When B2 TiCo (space group #221) is calculated with r2SCAN, the magnetic moment is 0.4 μB/atom.

When the cobalt ruthenium silicide CoRu3Si4 (space group #6) is calculated with optB88-vdW, the magnetic moment is 0.1 μB/atom.

When the scandium cobalt germanide Sc4Co4Ge7 (space group #139) is calculated with PBE, the magnetic moment is 0.0 μB/atom.

When B2 CoFe is calculated with RPBE, the magnetic moment is 2.3 μB/atom. Experimentally, CoFe (Pm-3m) has a saturation moment per atom of 2.4 μB (nearly complete atomic order).

When the mercury copper aluminum oxide HgCuAl2O4 (space group #187) is calculated with PBE, the magnetic moment is 0.0 μB/atom.

When the Co-Ni-Sn compound Co3Ni4Sn4 (space group #156) is calculated with LDA, the magnetic moment is 0.0 μB/atom.

When the chromium nickel antimonide Cr3NiSb4 (space group #164) is calculated with LAK, the magnetic moment is 1.3 μB/atom.

We ran r2SCAN on the lithium titanium vanadium oxide Li2Ti3VO8 (space group #186) and found that its magnetic moment is 0.0 μB/atom.

We ran r2SCAN on the Ru-Rh-Ni-Al compound RuRhNiAl (space group #216) and found that its magnetic moment is 0.5 μB/atom.

When the Rh-Co compound RhCo (space group #166) (external pressure of 3 GPa) is calculated with PBE, the magnetic moment is 1.1 μB/atom.

We ran PBE on the titanium chromium selenide TiCrSe3 (space group #161) and found that its magnetic moment is 0.5 μB/atom.

We ran PBE+D3(BJ) on VMoS2Se2 (space group #156) (cell parameters taken from NbMoS2Se2) and found that its magnetic moment is 0.1 μB/atom.

When the manganese bismuth telluride MnBi2Te4 (space group #166) is calculated with LDA, the magnetic moment is 0.7 μB/atom.

We ran PBEsol on Nb3Co3Ge2Si (space group #189) (-1% isotropic strain within the (10-10) plane) and found that its magnetic moment is 0.1 μB/atom.

When Co2SiGe (space group #123) is calculated with PBEsol, the magnetic moment is 0.3 μB/atom.

We ran RPBE on the cobalt ruthenium silicide Co2RuSi (space group #225) (cell parameters taken from Co2FeSi) and found that its magnetic moment is 0.9 μB/atom.

We ran PBE+U on the rubidium manganese hafnium fluoride RbMnHfF7 (space group #63) and found that its magnetic moment is 0.5 μB/atom.

When fcc nickel is calculated with SCAN, the magnetic moment is 0.8 μB/atom. As measured, it has a saturation moment per atom of 0.6 μB (bulk value).

When the platinum manganese antimonide PtMnSb (space group #216) is calculated with r2SCAN, the magnetic moment is 1.4 μB/atom. Measurements on it find a saturation moment per atom of 1.373 μB (half-Heusler, MgAgAs-type C1b, single crystal, 2 K, SQUID-VSM magnetometry).

We ran PBE on KTi2TaO6 (space group P4mm) (on the lattice of KSc2TaO6) and found that its magnetic moment is 0.1 μB/atom.

We ran r2SCAN on the cobalt iron vanadium oxide CoFe2V2O8 (space group #64) and found that its magnetic moment is 0.8 μB/atom.

When MgGe2TiTe5 (space group #156) (+1.5% shear, axes [1-100] and [0001]) is calculated with LAK, the magnetic moment is 0.0 μB/atom.

We ran vdW-DF-C09 on the Mn-Fe-Pd-Ni compound MnFe2Pd3Ni6 (space group #25) (+2.4% equibiaxial strain in (001), other strain components zero) and found that its magnetic moment is 1.2 μB/atom.

When MnSe (space group P63/mmc) (at 8 GPa) is calculated with r2SCAN (remark: not the ground state), the magnetic moment is 2.5 μB/atom.